La3Ni2O7 (Cmcm)
functional: r2SCAN+U
bulk elastic modulus: 156 GPa
measured: bulk modulus = 143.6 GPa (bilayer Ruddlesden-Popper (2222), single crystal, high-pressure single-crystal XRD)

Si5As2 (C2/m)
functional: r²SCAN
bulk elastic modulus: 61 GPa

HgCd2SeS2 (P3m1)
functional: r2SCAN+rVV10
bulk elastic modulus: 59 GPa

PbPtTi6 (F4_132)
functional: r²SCAN
bulk elastic modulus: 135 GPa

tribarium tungstate (C2/c)
functional: r2SCAN+U
bulk elastic modulus: 92 GPa

Ge3SiS8 (P-4m2)
functional: r2SCAN+rVV10
bulk elastic modulus: 35 GPa

CrSrF4 (I4/mcm)
functional: r2SCAN+U
bulk elastic modulus: 72 GPa

Zr5N6 (C2/m)
functional: r²SCAN
bulk elastic modulus: 219 GPa

Zr6ON4H2 (R-3m)
functional: r²SCAN
bulk elastic modulus: 223 GPa

Mo2NaRbO4 (P6_3/mmc)
functional: r2SCAN+U
bulk elastic modulus: 109 GPa

HgMg2Te3 (P3_1)
functional: r²SCAN
bulk elastic modulus: 38 GPa

CoFe2As2P4 (Pbca)
functional: r²SCAN
bulk elastic modulus: 168 GPa

BiInPt5 (P4/mmm)
functional: r²SCAN
bulk elastic modulus: 170 GPa

Pd5Zn2 (I4/mmm)
functional: LDA
bulk elastic modulus: 204 GPa

Mg5LaSb9Se9S11 (Cm)
functional: r²SCAN
bulk elastic modulus: 16 GPa

SmReCo (Cmcm)
functional: r²SCAN
bulk elastic modulus: 138 GPa